Calculated properties

1. BaTiP2S8 (space group P-3): PET-OMat-S+D3(BJ) (machine-learned potential) lowest ω_opt(Γ) (< 0 if imaginary) 37.31 cm-1
2. SiGe₅P₆ (space group No. 8): r²SCAN+D3(BJ) average bond length from Si to its 4 closest atoms 2.295 Å, average bond length from Ge to its 4 closest atoms 2.358 Å
3. V₂CuS₄ (space group No. 44): r²SCAN (remark: without LO-TO splitting) highest optical phonon frequency at Γ 500 cm-1
4. Fr2NaGaF6 (space group Fm-3m): HSE computed bandgap energy 7.68 eV
5. c-BN, sheared by +1.5% between the [110] and [001] axes: r²SCAN computed smallest direct gap 9.268 eV; vs experiment: BN (hexagonal layered, P63/mmc): smallest direct gap 6.36 eV (film, 300 K, photocurrent excitation spectroscopy)
6. Cd₄Zn₂Se₅Te (space group No. 8): r²SCAN electron band mass 0.11 m_e
7. AcLaTl2Se2S2 (space group P2/m), +2.25% shear strain between [010] and [100]: SevenNet-l3i5 (machine-learned potential) ΔE vs. the undeformed cell 1.009 meV atom⁻¹, shear component of the stress tensor 0.443 GPa
8. LiRbS (space group No. 131): r²SCAN formation energy from the elements -0.98 eV/atom
9. MgYAu2Cd2 (space group P-3m1), +1.5% biaxial strain in the (0001) plane, other dimensions held: GGA-PBEsol (remark: without LO-TO splitting) highest optical phonon frequency at Γ 234 cm-1
10. SC16 GaAs, ε_biax = +1.5% in the (111) plane: GFN1-xTB (tight binding) ΔE vs. the undeformed cell 3.099 meV atom⁻¹, half-trace of the in-plane stress tensor (compression negative) 1.460 GPa
11. Rb4SnP2 (space group R-3m): GGA-PBEsol electronic density of states near the Fermi level (within about 0.2 eV) 1.219 states/eV per atom, Hill-averaged shear modulus GH 5.92 GPa, Young's modulus (Voigt–Reuss–Hill average) 15.17 GPa, elastic tensor component C11 24.72 GPa, elastic tensor component C12 10.51 GPa, elastic tensor component C13 6.37 GPa
12. TaPt (space group No. 38), using the MoPt cell parameters: r²SCAN lowest ω_opt(Γ) (< 0 if imaginary) 94.01 cm-1
13. Ca₄Ir₂Pt₂C₃N (space group No. 69), using the Sr₄Ir₂Pt₂C₃N cell parameters: r²SCAN (remark: without LO-TO splitting) highest optical phonon frequency at Γ 945 cm-1
14. InAl₂N₃ (space group No. 156): r²SCAN computed smallest direct gap 1.594 eV
15. SrPd₂Si₂ (space group No. 139): TPSS V/N 18.4 A^3/atom
16. ZrTaSeTe₃ (space group No. 156), +1% (0001) biaxial strain, out-of-plane dimension fixed: r²SCAN+D3(BJ) lowest ω_opt(Γ) (< 0 if imaginary) 22.71 cm-1
17. KTlPbI4 (space group Cm): BLYP V/N 52.4 A^3/atom
18. SrYAgSSe₂ (space group No. 63): GGA-PBEsol bulk modulus B 56 GPa
19. GaAl₂NP₂ (space group No. 156), ε_biax = -1% in the (0001) plane: r²SCAN ΔE vs. the undeformed cell 2.488 meV atom⁻¹, half-trace of the in-plane stress tensor (compression negative) -2.329 GPa
20. La₂SbAs (space group No. 166): GGA-PBEsol electronic density of states near the Fermi level (within about 0.2 eV) 0.158 states/eV per atom, ⟨vF⟩ 4.646 10⁵ m/s, Hill-averaged shear modulus GH 35.58 GPa, Young's modulus (Voigt–Reuss–Hill average) 89.99 GPa, elastic tensor component C11 107.3 GPa, elastic tensor component C12 33.79 GPa
21. hexagonal Ni₃N: GGA-PBEsol V/N 9.5 A^3/atom
22. ZrTiTe₄ (space group No. 12), at a pressure of 2 GPa: LAK electronic density of states near the Fermi level (within about 0.2 eV) 0.308 states/eV per atom
23. LuNbS4 (space group C2/c): r²SCAN directional harmonic mean hole mass ⟨1/mh*⟩⁻¹ 0.435 m_e, highest Gamma-point phonon wavenumber of the calculated cell 437.1 cm-1
24. SrAg₂PbS₄ (space group No. 121), -1.5% uniaxial strain parallel to [100]: r²SCAN V/N 23.6 A^3/atom